Task: estimate the r2SCAN result for NiAs-type BaO (P63/mmc) (+1% biaxial strain in the (0001) plane) (remark: without LO-TO splitting).
Answer: highest Γ-point phonon frequency 425 cm^-1
Experimentally, unstrained BaO (Fm-3m) has a highest zone-centre phonon of 146 cm⁻¹ (infrared TO mode).

Task: estimate the PBEsol result for orthorhombic BrCl5CsIn2Rb (Imm2) (on the lattice of CsRbAl2BrCl5).
Answer: calculated band gap 0.0 eV

Q: What does PBE give for cubic In4MgO8Zn (F-43m)?
A: The conduction-band effective mass is 0.22 m₀.

Task: estimate the r2SCANh result for monoclinic HfO2 (P21/c).
Answer: calculated band gap 5.5 eV
As measured, it has a band gap of 5.8 eV (monoclinic).

Task: estimate the PBE result for orthorhombic CoFe7 (Cmmm).
Answer: net magnetic moment μ 2.2 μB/atom

Task: estimate the PBE result for monoclinic HfMgO3 (C2/m).
Answer: V/N 13 A^3/atom

Task: estimate the PBEsol result for trigonal HgPbS8Zn6 (P3m1) (on the lattice of CdHgZn6S8).
Answer: calculated band gap 0.4 eV

Q: What does PBEsol give for Al4SbAs3 (P-43m)?
A: The ΔE_f is -0.3 eV atom⁻¹.

Task: estimate the PBE+D3(BJ) result for trigonal BaNa2S2 (P-3m1).
Answer: hole eff. mass (directional harmonic avg.) 0.895 m₀

Task: estimate the rigid-ion Morse (force field) result for orthorhombic GeO4Sn (Pmn21) (+3.38% shear strain between [001] and [100]).
Answer: strain energy 4.467 meV atom⁻¹ and tangential stress 3.975 GPa

Task: estimate the PBEsol result for hexagonal FeSe (P63/mmc) (spins alternating (10-10) planes).
Answer: V/N 15 A^3/atom
As measured, FeSe (P63/mmc) has a volume of 17.06 Å³/atom (diffraction).

Task: estimate the LDA result for bcc Mo.
Answer: DOS within ~0.2 eV of E_F 0.632 states/eV per atom and average band velocity magnitude at E_F 7.886 10⁵ m/s

Q: What does PET-OMAD-S (machine-learned potential) give for InGaNAs (P3m1) (+1.2% uniaxial strain along [0001])?
A: The V/N is 19 A^3/atom.

Task: estimate the PBEsol result for a sheet of TaMoSeTe3.
Answer: average nearest-neighbor distance ⟨d_NN⟩ 2.627 Å, thickness excluding van der Waals radii 3.712 Å, length of lattice vector a 3.502 Å, unit-cell parameter b 6.065 Å and average distance from the Ta site to its 6 nearest neighbors 2.705 Å

Task: estimate the PBEsol result for orthorhombic NiPtSi2 (Pmc21).
Answer: DOS within ~0.2 eV of E_F 0.232 states/eV per atom

Q: What does PET-MAD-S 1.6 (machine-learned potential) give for SbB3N4 (Pmm2) (remark: doubtful: it includes the strain energy of another functional's geometry)?
A: The ΔE_f is -0.1 eV atom⁻¹.

Q: What does SevenNet-0 (machine-learned potential) give for cubic Ba6O2PbSn (Fm-3m)?
A: The ΔE_f is -1.5 eV atom⁻¹.

Task: estimate the r2SCAN result for rhombohedral FeLa2LiO6 (R-3) (remark: doubtful: two programs disagree under PBEsol).
Answer: calculated band gap 1.1 eV

Q: What does RPBE give for orthorhombic CoFe2Pd3 (Amm2)?
A: The DOS within ~0.2 eV of E_F is 0.958 states/eV per atom, the spin polarisation in the vicinity of the Fermi level is -72.11 % and the maximum local spin moment is 2.863 μB.

Task: estimate the PBEsol result for tetragonal AlInP2 (P-4m2).
Answer: Θ_D (elastic) 374.5 K

Q: What does MACE-MPA-0 (machine-learned potential) give for tetragonal Al4NiPt (I422) (remark: without LO-TO splitting)?
A: The highest Γ-point phonon frequency is 315 cm^-1.

Q: What does PBEsol give for tetragonal CrN2Ti (P4/mmm) (-1.2% biaxial strain in the (110) plane)?
A: The net magnetic moment μ is 0.6 μB/atom.

Task: estimate the PBEsol result for monoclinic O8TiV3 (P2/m) (at 5 GPa).
Answer: V/N 10 A^3/atom

Task: estimate the LDA result for orthorhombic KSSeTi (Pmm2).
Answer: V/N 28 A^3/atom

Task: estimate the PBEsol result for rhombohedral Al3LuO6 (R3).
Answer: density 6.127 g/cm³, average nearest-neighbor distance ⟨d_NN⟩ 1.901 Å, length of lattice vector a 4.997 Å, lattice parameter c 13.23 Å and average distance from the Lu site to its 6 nearest neighbors 2.227 Å

Task: estimate the optB88-vdW result for orthorhombic CrN6Zr5 (Pmmm) (remark: doubtful: it includes the strain energy of another functional's geometry).
Answer: ΔE_f -1.7 eV atom⁻¹

Task: estimate the PBEsol result for VMn (Pm-3m).
Answer: length of lattice vector a 2.837 Å, density 7.698 g/cm³ and average nearest-neighbor distance ⟨d_NN⟩ 2.457 Å
In the lab, it shows a = 2.9 Å (diffraction).

Task: estimate the PBE result for cotunnite-type CaH2 (Pnma).
Answer: calculated band gap 3.0 eV

Q: What does optB88-vdW give for Co3O4 (Fd-3m) (at 4.5 GPa)?
A: The maximum local spin moment is 2.211 μB.
In the lab, Co3O4 (Fd-3m) shows an ordered moment of 3.26 μB (for Co²⁺ on the tetrahedral site, at 4.2 K, by neutron diffraction).

Task: estimate the PET-OMat-S (machine-learned potential) result for AgI (Fm-3m).
Answer: V/N 29 A^3/atom
Measurements on AgI (P6mm) find a volume of 34.45 Å³/atom (diffraction).

Q: What does r2SCAN give for Cd4Sb2O (I4/mmm)?
A: The V/N is 23 A^3/atom.

Task: estimate the PET-OMat-S (machine-learned potential) result for rhombohedral CuOPtSe (R3m).
Answer: G_H 36.68 GPa, aggregate Young's modulus Y (VRH) 99.74 GPa, C11 124.8 GPa, C12 86.97 GPa, C13 101.6 GPa and C33 346.2 GPa